Computed values

Task: estimate the r²SCAN result for Li2O3Sn (space group C2/m).
Answer: magnetization M 0.0 μ_B/atom

Measurements on AgInS2 (Pna21) find a band gap of 1.98 eV (300 K, polarized electroreflectance).
Q: What does GGA-PBE give for orthorhombic AgInS2?
A: The calculated minimum direct energy gap is 0.46 eV.

Q: What does r²SCAN give for wurtzstannite Cu2GeHgS4?
A: The magnetization M is 0.0 μ_B/atom.

Q: What does GGA-PBE give for GdCu2In (space group Fm-3m)?
A: The site magnetic moment (max.) is 6.98 μB, the magnetisation μ_0M is 0.00 T, the abs(P(E_F)) is 0.0 % and the energy of the lowest non-ferromagnetic order relative to the ferromagnetic state is -6 meV per magnetic atom.

Task: estimate the PBEsol's bands and phonons, by Fröhlich's formula result for gamma-CuI (space group F-43m).
Answer: Fröhlich polaron coupling constant (electron or hole, whichever is larger) 0.5

Q: What does r2SCAN+U give for KCrO(SO4) (space group C2/c)?
A: The E_f is -1.9 eV/atom.

Task: estimate the rev-vdW-DF2 result for AgCs2I5Sr2 (space group P4/mmm).
Answer: calculated band-gap energy 1.8 eV

Task: estimate the HSE result for Br6MgPd (space group Fdd2).
Answer: calculated minimum direct energy gap 1.85 eV

Task: estimate the r²SCAN result for Cs2U2O7 (space group C2/m).
Answer: bulk modulus K 54 GPa

Q: What does r²SCAN give for Au2KNaS4 (space group P4/mnc)?
A: The magnetization M is 0.0 μ_B/atom.

Task: estimate the r²SCAN result for Cl5MoTl3 (space group C2).
Answer: magnetization M 0.0 μ_B/atom

Q: What does r2SCAN+U give for Co2O8Sr3 (space group R-3m)?
A: The atomic volume is 13 Å^3/atom.

Task: estimate the HSE result for BaCl3Na (space group Cmcm).
Answer: calculated minimum direct energy gap 6.42 eV

Measurements on CuS (P63/mmc) find a volume of 17.01 Å³/atom (diffraction).
Task: estimate the GGA-PBE result for CuS (space group Pa-3).
Answer: atomic volume 16 Å^3/atom

Task: estimate the GGA-PBE result for PbFCl-type BaBrF.
Answer: E_f -3.1 eV/atom

In the lab, AgBiSCl2 (Cmcm) shows a volume of 24.02 Å³/atom (diffraction).
Q: What does vdW-DF3-opt2 give for AgBiSCl2 (space group Cmcm)?
A: The atomic volume is 24 Å^3/atom.

Q: What does r2SCAN+U give for LiNiF4 (space group Cmm2)?
A: The ρ is 3.82 g/cm3.

Q: What does r2SCAN+rVV10 give for BrIPt (space group Cm)?
A: The ρ is 7.39 g/cm3, the energy relative to competing phases is 72 meV atom⁻¹ and the cohesive energy (E_coh) is 3.18 eV/atom.

Q: What does HSE06, on the structure from r2SCAN give for B2CNNa (space group Pmma)?
A: The high-frequency dielectric constant (HSE06) is 4.50.

Q: What does r²SCAN give for O6Pa2Sr (space group P-3m1)?
A: The ρ is 8.50 g/cm3 and the cohesive energy (E_coh) is 7.35 eV/atom.

Q: What does r²SCAN give for AsAuCoCs (space group P4/nmm)?
A: The magnetization M is 0.0 μ_B/atom.

Q: What does RPBE against the same mixture give for NaAlSnO4 (space group P-6) (compare: mixture)?
A: The energy above the competing-phase mixture (RPBE) is 92 meV atom⁻¹.

Task: estimate the r2SCAN+rVV10 result for BaBe4PdN4 (space group P4/mcc).
Answer: atomic volume 14 Å^3/atom

Q: What does GGA-PBEsol give for γ′-NNi4?
A: The ρ is 8.34 g/cm3 and the density of states at the Fermi level is 1.51 per eV per atom.

Task: estimate the GGA-PBE result for ErNi4Sc (space group F-43m).
Answer: ρ 8.57 g/cm3 and density of states at the Fermi level 0.60 per eV per atom

Q: What does r²SCAN give for CsF3Ru (space group Pm-3m)?
A: The E_f is -2.0 eV/atom.

Task: estimate the r2SCAN linear response result for LiCoPdF6 (space group Cmmm) (transition: Curie).
Answer: mean-field Curie temperature from linear-response theory 408 K, energy width of the spin-wave dispersion from a linear-response (LR) calculation 126 meV and magnon stiffness (linear response) 293 meV Å²

Q: What does GGA-PBE give for AsAuCsRh (space group P4/nmm)?
A: The magnetization M is 0.0 μ_B/atom.

Task: estimate the r²SCAN result for BaTe3V3 (space group P21/m).
Answer: ρ 6.11 g/cm3 and cohesive energy (E_coh) 4.19 eV/atom

Task: estimate the G0W0@r2SCAN result for CdGaAlTe4 (space group I-4) (start: r²SCAN).
Answer: smallest vertical quasi-particle gap at the G₀W₀ level with an r²SCAN reference 2.80 eV and difference between the direct and fundamental band gaps (G0W0 from r2SCAN) 0.19 eV

When Fe2TiO4 (Fd-3m) is measured, the volume is 11.14 Å³/atom (diffraction).
Q: What does r2SCAN+U give for Fe2TiO4 (space group Imma)?
A: The atomic volume is 11 Å^3/atom.

Q: What does GGA-PBE give for L10 CrPd?
A: The ρ is 9.14 g/cm3, the energy relative to competing phases is 35 meV atom⁻¹, the cohesive energy (E_coh) is 3.94 eV/atom and the density of states at the Fermi level is 1.08 per eV per atom.